Computed values

Ga3BNSb3 (Amm2) was studied in GGA-PBEsol, where its D_calc equals 5.950 g/cm3, its average nearest-neighbor distance equals 2.130 angstrom, its lattice parameter a equals 3.772 angstrom, its b equals 7.856 angstrom, its lattice parameter c equals 11.29 angstrom and its d_avg (Sb site to first-shell neighbours) equals 2.253 angstrom.

Within r²SCAN, hexagonal TiAg3 (P6_3/mmc) is found to have a D_calc of 8.924 g/cm3, an average nearest-neighbor distance of 2.883 angstrom, a lattice parameter a of 5.840 angstrom, a lattice parameter c of 4.680 angstrom, a mean separation ⟨d⟩ between titanium and its 12 closest neighbors of 2.901 angstrom and a mean separation ⟨d⟩ between silver and its 12 closest neighbors of 2.902 angstrom.

Within r²SCAN, InMg (P4/mmm) is found to have a D_calc of 5.089 g/cm3, an average nearest-neighbor distance of 3.155 angstrom, a lattice parameter a of 3.229 angstrom, a lattice parameter c of 4.355 angstrom and an average nearest-neighbor distance at the 12-coordinate Mg site of 3.180 angstrom. Experiment gives it a = 3.25, c = 4.39 Å (NaBi type).

Within r²SCAN, orthorhombic In3Ga2As5 (Imm2) is found to have a D_calc of 5.467 g/cm3, an average nearest-neighbor distance of 2.516 angstrom, a lattice parameter a of 4.187 angstrom, a b of 20.94 angstrom, a lattice parameter c of 5.949 angstrom and an average nearest-neighbor distance at the 4-coordinate As site of 2.570 angstrom.

Within r²SCAN, BaCaAg2P2 (P-3m1) is found to have a D_calc of 5.402 g/cm3, an average nearest-neighbor distance of 2.787 angstrom and a mean separation ⟨d⟩ between phosphorus and its 3 closest neighbors of 2.552 angstrom.

trigonal Ga2AlN2As (P3m1) was studied in r²SCAN, where its D_calc equals 5.210 g/cm3, its average nearest-neighbor distance equals 2.020 angstrom, its lattice parameter a equals 3.405 angstrom, its lattice parameter c equals 17.10 angstrom and its average nearest-neighbor distance at the 4-coordinate As site equals 2.348 angstrom.

monoclinic Si3GeN4 (Pm) was studied in r²SCAN, where its D_calc equals 3.412 g/cm3, its average nearest-neighbor distance equals 1.747 angstrom, its lattice parameter a equals 4.814 angstrom, its b equals 2.927 angstrom, its lattice parameter c equals 7.355 angstrom and its lattice parameter β (conventional cell) equals 90.16 °.

Within r²SCAN+D3(BJ), 3R-WSe2 is found to have a D_calc of 9.202 g/cm3, an average nearest-neighbor distance of 2.528 angstrom, a lattice parameter a of 3.300 angstrom, a lattice parameter c of 19.62 angstrom and a minimum distance from W to any other atom of 2.528 angstrom. In experiments on WSe2 (P63/mmc), the density is 9.2 g/cm³.

tetragonal In3AuP4 (I-42m) was studied in r²SCAN, where its D_calc equals 5.615 g/cm3, its average nearest-neighbor distance equals 2.469 angstrom, its lattice parameter a equals 5.734 angstrom, its lattice parameter c equals 11.97 angstrom and its average nearest-neighbor distance at the 4-coordinate P site equals 2.521 angstrom.

Within r²SCAN, monoclinic InGa2AlAs3P (Cm) is found to have a D_calc of 4.748 g/cm3, an average nearest-neighbor distance of 2.442 angstrom, a lattice parameter a of 8.097 angstrom, a b of 8.084 angstrom, a lattice parameter c of 5.738 angstrom and a lattice parameter β (conventional cell) of 90.11 °.

Within GGA-PBEsol, Ge2SnTe2S2 (Cm) is found to have a D_calc of 5.549 g/cm3, an average nearest-neighbor distance of 2.638 angstrom, a lattice parameter a of 15.05 angstrom, a b of 3.822 angstrom, a lattice parameter c of 6.756 angstrom and a lattice parameter β (conventional cell) of 116.1 °.

orthorhombic TiNbZn (Imm2) was studied in r²SCAN, where its D_calc equals 6.971 g/cm3, its average nearest-neighbor distance equals 2.777 angstrom, its lattice parameter a equals 2.940 angstrom, its b equals 3.680 angstrom, its lattice parameter c equals 9.078 angstrom and its average nearest-neighbor distance at the 12-coordinate Zn site equals 2.856 angstrom.

Within r²SCAN, AuCuHgSnS4 (I-4) is found to have a D_calc of 6.467 g/cm3, an average nearest-neighbor distance of 2.372 angstrom, a lattice parameter a of 5.728 angstrom, a lattice parameter c of 11.08 angstrom and an average nearest-neighbor distance at the 4-coordinate Au site of 2.512 angstrom.

hexagonal KAs4O6I (P6/mmm) was studied in r²SCAN, where its D_calc equals 4.145 g/cm3, its average nearest-neighbor distance equals 2.077 angstrom, its lattice parameter a equals 5.295 angstrom, its lattice parameter c equals 9.265 angstrom and its average nearest-neighbor distance at the 24-coordinate I site equals 3.822 angstrom. In experiments on it, a = 5.281, c = 9.169 Å (X-ray diffraction).

Within r²SCAN, tetragonal HfPS (P4/nmm) is found to have a D_calc of 8.040 g/cm3, an average nearest-neighbor distance of 2.637 angstrom, a lattice parameter a of 3.594 angstrom, a lattice parameter c of 7.723 angstrom and an average nearest-neighbor distance at the 9-coordinate Hf site of 2.704 angstrom.

V5Al (P4/mmm) was studied in r²SCAN, where its D_calc equals 5.733 g/cm3, its average nearest-neighbor distance equals 2.563 angstrom, its lattice parameter a equals 3.061 angstrom, its lattice parameter c equals 8.707 angstrom and its d_avg (V site to first-shell neighbours) equals 2.706 angstrom.

Within r²SCAN, tetragonal GeSi4C5 (I-4) is found to have a D_calc of 3.827 g/cm3, an average nearest-neighbor distance of 1.893 angstrom, a lattice parameter a of 6.953 angstrom, a lattice parameter c of 4.399 angstrom and an average nearest-neighbor distance at the 4-coordinate Ge site of 1.973 angstrom.

YPdZn2Al (Imm2) was studied in GGA-PBEsol, where its D_calc equals 6.590 g/cm3, its average nearest-neighbor distance equals 2.613 angstrom, its lattice parameter a equals 3.920 angstrom, its b equals 3.962 angstrom, its lattice parameter c equals 11.46 angstrom and its average nearest-neighbor distance at the 16-coordinate Y site equals 3.264 angstrom.

tetragonal Cu4P (I4/m) was studied in GGA-PBEsol, where its D_calc equals 8.200 g/cm3, its average nearest-neighbor distance equals 2.444 angstrom, its lattice parameter a equals 5.616 angstrom, its lattice parameter c equals 3.662 angstrom and its average nearest-neighbor distance at the 12-coordinate P site equals 2.538 angstrom.

triclinic Ba2CaB2Te2Se4 (P-1) was studied in GGA-PBEsol, where its D_calc equals 4.785 g/cm3, its average nearest-neighbor distance equals 2.310 angstrom, its lattice parameter a equals 6.914 angstrom, its b equals 7.074 angstrom, its lattice parameter c equals 7.516 angstrom and its d_avg (Te site to first-shell neighbours) equals 2.165 angstrom.

Within r²SCAN, trigonal Ti5MoN6 (P-3m1) is found to have a D_calc of 6.066 g/cm3, an average nearest-neighbor distance of 2.113 angstrom, a lattice parameter a of 2.989 angstrom, a lattice parameter c of 14.84 angstrom and an average nearest-neighbor distance at the 6-coordinate Mo site of 2.185 angstrom.

Within HSE06, orthorhombic Li2Pd3O4 (Immm) is found to have a D_calc of 6.585 g/cm3, an average nearest-neighbor distance of 2.039 angstrom, a lattice parameter a of 2.941 angstrom, a b of 5.366 angstrom, a lattice parameter c of 12.69 angstrom and a mean separation ⟨d⟩ between lithium and its 4 closest neighbors of 2.109 angstrom.

Within r²SCAN, TaMo2Si2C5 (P3m1) is found to have a D_calc of 6.735 g/cm3, an average nearest-neighbor distance of 1.959 angstrom, a lattice parameter a of 3.183 angstrom, a lattice parameter c of 13.75 angstrom and an average nearest-neighbor distance at the 4-coordinate Ta site of 2.060 angstrom.

Within GGA-PBEsol, rhombohedral LiRuSb2O6 (R3) is found to have a D_calc of 6.165 g/cm3, an average nearest-neighbor distance of 2.033 angstrom, a lattice parameter a of 5.365 angstrom and an average nearest-neighbor distance at the 6-coordinate Sb site of 2.182 angstrom.